First-principles data

crystal; symmetry; case; functional; remark; result; experiment
Na2BaSiS4; I-42m; -; PBEsol; -; elastic Debye temperature 215.5 K; -
CaGeMg; No. 194; -; SevenNet-0 (machine-learned potential); -; "elastic constant C44 20.96 GPa; Poisson's ratio (Hill average) 0.315; longitudinal speed of sound in a polycrystal 4.596 km/s; transverse speed of sound in a polycrystal 2.389 km/s; elastic Debye temperature 278.6 K"; -
Nb2GaAl3; R-3m; at 3 GPa; r2SCAN; -; change in volume -1.894 %; -
AuBaIrNi; No. 160; on the lattice of BaIrNiCu; r2SCAN; -; "resistivity from phonons at 300 K (in the basal plane) 14.29 μΩ cm; resistivity from phonons at 300 K (along c) 47.45 μΩ cm; electron-phonon coupling constant λ 0.183; electrons' mean free path at 300 K 15.34 nm"; -
HKSe; No. 160; -; PBEsol; -; electron effective mass 0.31 electron masses; -
C2Br4S2; P21/c; -; rVV10; -; mean distance from the Br site to its first shell of neighbours 2.009 Å; -
HfN4Ti2V; No. 65; -; PET-OMAD-S (machine-learned potential); -; lowest optical phonon at the zone centre (negative if imaginary) -123.9 cm⁻¹; -
Hf2PtNiGe2; R3m; -; LDA; -; electron effective mass 0.74 electron masses; -
HW; No. 194; -; PBEsol; -; "density of states within about 0.2 eV of the Fermi level 0.331 states/eV per atom; mean Fermi velocity 4.871 10⁵ m/s"; -
alpha-CuInSe2; -; +2.4% biaxial strain in the (110) plane; HSE06; -; volume 25.6 Å³ per atom; unstrained CuInSe2 (I-42d): volume 24.30 Å³/atom (293 K, diffraction)
Ca2AuN; R-3m; -; r2SCAN; -; formation energy -0.90 eV per atom; -
Cs2KRbAu4Se4; Imm2; +1% uniaxial strain along [100]; WC; -; calculated band gap 1.66 eV; -
GaVZr; No. 129; -; PET-OMAD-S (machine-learned potential); -; lowest optical phonon at the zone centre (negative if imaginary) 104.1 cm⁻¹; -
AgCuF6; No. 148; -; PBEsol; -; "elastic constant C44 33.47 GPa; largest spin moment on one atom 0.613 μB; Poisson's ratio (Hill average) 0.149; longitudinal speed of sound in a polycrystal 3.543 km/s; transverse speed of sound in a polycrystal 2.275 km/s; elastic Debye temperature 313.0 K"; -
AlAsCdTe; No. 160; -; mBJ; -; hole mass (harmonic mean over directions) 0.313 m_e; -
CsAgHgSe2; I-4m2; -; PBEsol; doubtful: the gap is so narrow that the bands may be inverted; hole mass (harmonic mean over directions) 0.227 m_e; -
CuHfZr; No. 129; -; vdW-DF2; -; density of states within about 0.2 eV of the Fermi level 0.678 states/eV per atom; -
Al5As3In2Sb4; No. 160; at 1 GPa; HSE06; -; lowest optical phonon at the zone centre (negative if imaginary) 28.56 cm⁻¹; -
InLuOSe2; No. 129; on the lattice of LaInOSe2; r2SCAN; -; lowest optical phonon at the zone centre (negative if imaginary) -50.88 cm⁻¹; -
ordered SnS0.8Se0.2; No. 166; -; PET-OMAD-S (machine-learned potential); -; bulk modulus 59 GPa; -
C6Si3Ta2Zr; No. 156; -; r²SCAN+D3(BJ); -; formation energy -0.08 eV per atom; -
NbAu5; Cmmm; -1.6% uniaxial strain along [001]; r2SCAN; -; "density of states within about 0.2 eV of the Fermi level 0.775 states/eV per atom; energy relative to the unstrained cell 0.432 meV/atom; uniaxial stress, positive in tension -0.702 GPa"; -
ordered KLi2P0.5Sb0.5; No. 25; -; optPBE-vdW; -; bulk modulus 20 GPa; -
AgAlAu2; No. 12; on the lattice of Au2AgZn; PBEsol; without LO-TO splitting; highest zone-center phonon 252 cm⁻¹; -
NiS4Sc2; No. 12; -; r²SCAN+rVV10; not the ground state; magnetic moment 0.00 μB per atom; -
InMg; P4/mmm; -; WC; doubtful: it includes the strain energy of another functional's geometry; formation energy -0.13 eV per atom; -
ordered Ge0.75Si0.25; No. 156; -; HSE06; -; calculated smallest direct gap 0.746 eV; -
CaCdK2Sb2; No. 115; -; AM05; -; volume 34.3 Å³ per atom; -
MgO4Se; No. 82; -; r²SCAN+D3(BJ); -; electron effective mass 0.66 electron masses; -
AgCuCdGeSe4; I-4; -; PBEsol; -; "shear modulus (Hill average) 19.10 GPa; Young's modulus (Hill average) 51.90 GPa; elastic constant C11 78.66 GPa; elastic constant C12 55.17 GPa; elastic constant C13 53.11 GPa; elastic constant C33 72.25 GPa"; -
Mg3ZnSe2Te2; Amm2; -; PBEsol; -; electron effective mass 0.15 electron masses; -
Mg2Si; Fm-3m; -; AM05; -; volume 21.1 Å³ per atom; volume 21.22 Å³/atom (diffraction)